Simulation summary

PBEsol+D3 run on Cd4Zn2S3Se3 (space group P3m1), neutral vacancy on the Cd sublattice (V_Cd) (site 4 of 4), supercell size: 36 atoms (remark: doubtful: the moment doesn't fit the electron count, so bands are partly filled on this k-mesh) finished: calculated widest gap in the density of states around EF = 0.786 eV, calculated ε(lowest unoccupied) − ε(highest occupied) = 0.000 eV
DFT-LDA run on titania (space group I4/mmm) finished: calculated widest gap in the density of states around EF = 1.445 eV, calculated ε(lowest unoccupied) − ε(highest occupied) = 1.445 eV [experiment: TiO2 (anatase, I41/amd): band gap = 3.15 eV]
DFT (PBEsol) run on Y2Sc3AlN6 (space group P3m1), neutral vacancy on the Y sublattice (V_Y) (site 2 of 2), supercell size: 36 atoms (remark: doubtful: the moment doesn't fit the electron count, so bands are partly filled on this k-mesh) finished: calculated widest gap in the density of states around EF = 0.605 eV, calculated ε(lowest unoccupied) − ε(highest occupied) = 0.000 eV
DFT (PBE) run on zinc-blende ZnS (space group F-43m), As substituting for S, 1 in 16 finished: calculated widest gap in the density of states around EF = 1.868 eV, calculated ε(lowest unoccupied) − ε(highest occupied) = 0.000 eV [experiment: undoped ZnS (β, F-43m): band gap = 3.54 eV (300 K)]
HSE06@PBE run on HfZrSi2O8 (space group I-4) finished: calculated widest gap in the density of states around EF = 6.521 eV, calculated ε(lowest unoccupied) − ε(highest occupied) = 6.521 eV
DFT (PBE) run on InAl2P2As (space group P3m1), Cd substituting for In, 11.1% Cd finished: calculated widest gap in the density of states around EF = 0.707 eV, calculated ε(lowest unoccupied) − ε(highest occupied) = 0.000 eV
DFT (PBE) run on Mg2TiGeO6 (space group R3), F substituting for O (site 2 of 2), 1 in 24 finished: calculated widest gap in the density of states around EF = 3.178 eV, calculated ε(lowest unoccupied) − ε(highest occupied) = 0.039 eV
DFT (PBE) run on tungsten telluride, Mo-on-W substitution (Mo_W) in a sheet, 1 in every 12 substituted finished: calculated widest gap in the density of states around EF = 1.028 eV, calculated ε(lowest unoccupied) − ε(highest occupied) = 1.028 eV
HSE06@PBE run on Cd2SeTe (space group P-4m2), neutral Te interstitial (Te_i), supercell size: 32 atoms finished: calculated widest gap in the density of states around EF = 1.246 eV, calculated ε(lowest unoccupied) − ε(highest occupied) = 1.246 eV
HSE06@PBE run on Zn2SSe (space group R3m), neutral S on the Se site (S_Se), supercell size: 28 atoms finished: calculated widest gap in the density of states around EF = 2.653 eV, calculated ε(lowest unoccupied) − ε(highest occupied) = 2.653 eV
HSEsol run on spinel tin(IV) nitride (space group Fd-3m), In-on-Sn substitution (In_Sn) (4-fold site), 1 in every 12 substituted finished: calculated widest gap in the density of states around EF = 1.053 eV, calculated ε(lowest unoccupied) − ε(highest occupied) = 0.000 eV, largest local magnetic moment (spin contribution) = 0.123 Bohr magnetons [experiment: undoped Sn3N4 (γ, spinel, Fd-3m): band gap = 1.6 eV (direct, approximate)]
DFT (PBE) run on Sc4AlN5 (space group C2/m), neutral N vacancy (next to 2 Al and 4 Sc), 30-atom cell finished: calculated widest gap in the density of states around EF = 0.524 eV, calculated ε(lowest unoccupied) − ε(highest occupied) = 0.000 eV
PBEsol0 run on epsilon-iron monosilicide (space group P213) finished: calculated widest gap in the density of states around EF = 2.201 eV, calculated ε(lowest unoccupied) − ε(highest occupied) = 2.201 eV [experiment: band gap = 0.06 eV (electrical transport)]
r2SCAN meta-GGA run on Al4Sb3As (space group P-43m), Si substituting for Al, 1 in 16 finished: calculated widest gap in the density of states around EF = 0.838 eV, calculated ε(lowest unoccupied) − ε(highest occupied) = 0.000 eV
DFT (PBE) run on In2GaAlO6 (space group P-6m2) finished: calculated widest gap in the density of states around EF = 1.852 eV, calculated ε(lowest unoccupied) − ε(highest occupied) = 1.852 eV
DFT (PBEsol) run on Ge5Si7 (space group R3), P substituting for Si (next to 2 Ge and 2 Si), 14.3% P finished: calculated widest gap in the density of states around EF = 0.200 eV, calculated ε(lowest unoccupied) − ε(highest occupied) = 0.000 eV
mBJ run on Pb5S4Se (space group Immm) finished: calculated widest gap in the density of states around EF = 1.097 eV, calculated ε(lowest unoccupied) − ε(highest occupied) = 1.097 eV
PBEsol+U run on CoV2O6 (space group C2/m) finished: calculated widest gap in the density of states around EF = 1.762 eV, calculated ε(lowest unoccupied) − ε(highest occupied) = 1.762 eV
HSEsol run on α-quartz silicon dioxide finished: calculated widest gap in the density of states around EF = 7.595 eV, calculated ε(lowest unoccupied) − ε(highest occupied) = 7.595 eV [experiment: band gap = 9.0 eV (quartz, approximate)]
DFT (PBEsol) run on LiScO2 (space group I41/amd) finished: calculated widest gap in the density of states around EF = 3.873 eV, calculated ε(lowest unoccupied) − ε(highest occupied) = 3.873 eV
r2SCAN meta-GGA run on Ga5AlN6 (space group Cm), neutral vacancy on the N sublattice (V_N) (site 2 of 6), supercell size: 24 atoms finished: calculated widest gap in the density of states around EF = 2.059 eV, calculated ε(lowest unoccupied) − ε(highest occupied) = 0.000 eV
HSE03 run on Janus SnSSe (space group P3m1), P substituting for Se, under +0.75% of biaxial strain in the (0001) plane, 1 in 9 finished: calculated widest gap in the density of states around EF = 0.663 eV, calculated ε(lowest unoccupied) − ε(highest occupied) = 0.040 eV, largest local magnetic moment (spin contribution) = 0.140 Bohr magnetons [experiment: SnSSe (alloy, P-3m1): band gap = 1.59 eV (nanostructure, diffuse reflectance)]
DFT-LDA run on ferroelectric orthorhombic hafnium dioxide, neutral vacancy on the O sublattice (V_O) (3-fold site), supercell size: 24 atoms finished: calculated widest gap in the density of states around EF = 2.638 eV, calculated ε(lowest unoccupied) − ε(highest occupied) = 1.086 eV [experiment: undoped HfO2 (amorphous): band gap = 5.7 eV (electron energy loss spectroscopy)]
DFT (PBEsol) run on InAlSb2 (space group P-4m2), Te substituting for Sb, 1 in 16 finished: calculated widest gap in the density of states around EF = 0.362 eV, calculated ε(lowest unoccupied) − ε(highest occupied) = 0.000 eV